Simulation summary

PET-OMAD-S (machine-learned potential) gives GaSb ((001) plane strained biaxially by -2.4%, remaining dimensions unchanged) (remark: without LO-TO splitting) a highest Γ-point phonon frequency of 230 cm-1. In the lab, unstrained GaSb (zinc blende, F-43m) shows a highest zone-centre phonon of 225.6 cm⁻¹ (Raman scattering). PET-OMAD-S (machine-learned potential) predicts that Pb4MgS3Se2 (I4/mmm, No. 139) has a ΔEf of -0.67 eV per atom. DFT-r2SCAN gives AlNiTlF6 (P312, No. 149) a ΔEf of -2.92 eV per atom. OFR2 gives ZrPdGa (P63/mmc) a ΔEf of -0.76 eV per atom. DFT-r2SCAN gives Ru3CoW (Cm, No. 8) (+0.5% uniaxial deformation along [001]) a d_max from W to its first coordination shell of 2.727 Å and an average strain perpendicular to the loading direction of -0.166 %. DFT-r2SCAN predicts that CrZrSb (Pnma, No. 62) (-0.8% uniaxial deformation along [010]) has a net spin moment of 0.00 μ_B/atom. N12 predicts that InNi7O12 (Im-3) (remark: doubtful) has an average volume per atom of 8.8 Å³/atom. DFT (LDA) gives Bi2Cd4O (I4/mmm, No. 139) (lattice fixed to that of Ca4Bi2O) a N(E) within ~0.2 eV of EF of 0.454 states/eV per atom. DFT (LDA) gives AuCu5Co4Hf6 (Amm2, No. 38) a calculated band-gap energy of 0.00 eV. rev-vdW-DF2 gives ordered GeSe0.75Te0.25 (Pm, No. 6) a me* of 0.23 mₑ. MACE-MPA-0 (machine-learned potential) predicts that MoAu2 (P6/mmm) has an average volume per atom of 17.0 Å³/atom. DFT-HSE06 gives CrTlIO6 (C2, No. 5) (↑↑↓ spin order) (remark: doubtful: the k-mesh, or the interpolation on it, may be too coarse) a relative energy (ferromagnetic start = 0) of -14.47 meV per Cr atom. PBEsol+DMFT predicts that Ti2ZnTe4 (C2/m, No. 12) has a largest screened d-shell local moment in the paramagnetic phase of 0.503 Bohr magnetons, a largest instantaneous d-shell magnetic moment of 1.672 Bohr magnetons and a QP mass enhancement of 1.475. r2SCAN+rVV10 gives TiAu3 (Pm-3m) a N(E) within ~0.2 eV of EF of 0.935 states/eV per atom, an average vF of 3.441 10⁵ m/s, a spin polarisation near the Fermi level of 45.05 % and a max. atomic spin moment ms of 1.371 Bohr magnetons. SOGGA predicts that Al3GaMn (Imma, No. 74) (antiferromagnetic order between adjacent (110) planes) has an average volume per atom of 15.0 Å³/atom. DFT-PBEsol gives IrMoTaMn (F-43m, No. 216) a cell length a of 6.185 Å, a crystal density of 14.71 g/cm3 and a mean nearest-neighbor separation of 2.678 Å. HSE06+D3 gives Bi4SeSTe4 (C2/m, No. 12) (C2/m ordering, 100% unlike pairs) an average volume per atom of 32.4 Å³/atom. GW (G₀W₀@r2SCAN) predicts that AlGa4In3N8 (Pm, No. 6) has an energy at which optical absorption first reaches 10 per micrometre of 3.280 eV, a reflectivity at 589 nm of 19.63 %, a n at 589 nm of 2.579, an optical constant k at λ = 589 nm of 0.159, a n at 193 nm of 2.540 and an optical constant k at λ = 193 nm of 1.038. r2SCAN+SOC predicts that Au3Cu2 (R-3m) has a ΔEf of 0.04 eV per atom. vdW-DF2 gives Mg2MnIBr5 (Cm) (no spin) (remark: doubtful: it includes the strain energy of another functional's geometry) an energy difference ΔE with respect to the ferromagnetically initialised state of 2758 meV per Mn atom. r2SCAN-L gives Zn8AlGa (C2/m) a calculated band-gap energy of 0.00 eV. DFT-PBEsol gives Mn4PbSe2Te3 (I-4m2, No. 119) a N(E) within ~0.2 eV of EF of 0.422 states/eV per atom, a spin polarisation near the Fermi level of -36.64 % and a max. atomic spin moment ms of 4.262 Bohr magnetons. DFT-r2SCAN gives Rh5Pt (Cmmm) a cell length a of 3.821 Å, a unit cell dimension b of 11.49 Å, a cell parameter along the c axis of 3.822 Å, a crystal density of 14.05 g/cm3 and a mean nearest-neighbor separation of 2.676 Å. DFT-PBEsol predicts that TiV2Mo (Fm-3m) has a N(E) within ~0.2 eV of EF of 1.753 states/eV per atom and an average vF of 3.671 10⁵ m/s. MACE-MPA-0 (machine-learned potential) predicts that CuCo2Nb (I4/mmm, No. 139) has an average volume per atom of 12.6 Å³/atom. GW (G₀W₀@r2SCAN) gives PdO2F2 (P-1) a calculated minimum direct band gap of 2.690 eV. DFT (LDA) gives AgAu2Sb (Pmmm) a N(E) within ~0.2 eV of EF of 0.359 states/eV per atom. DFT-r2SCAN predicts that SnIrTe4 (C2/m, No. 12) has a cell length a of 13.39 Å, a unit cell dimension b of 4.094 Å, a cell parameter along the c axis of 7.236 Å, a crystal density of 7.938 g/cm3 and a mean nearest-neighbor separation of 2.721 Å. optB86b-vdW predicts that GaMnPd2 (Fm-3m, No. 225) (pressurized to 20 GPa) has an average vF of 6.072 10⁵ m/s and a max. atomic spin moment ms of 3.589 Bohr magnetons. DFT-PBEsol gives GaIn5P5As (Pmm2, No. 25) a ΔEf of -0.22 eV per atom. r2SCAN+D4 gives C14H8S6 (P2_1/c, No. 14) (pressurized to 1 GPa) an average volume per atom of 12.1 Å³/atom. As measured, C14H8S6 (P21/c) at ambient pressure has a volume of 13.42 Å³/atom (298 K, diffraction). DFT-PBEsol gives TiSrF6 (R-3m, No. 166) (lattice fixed to that of SrCrF6) an incompressibility of 77 GPa.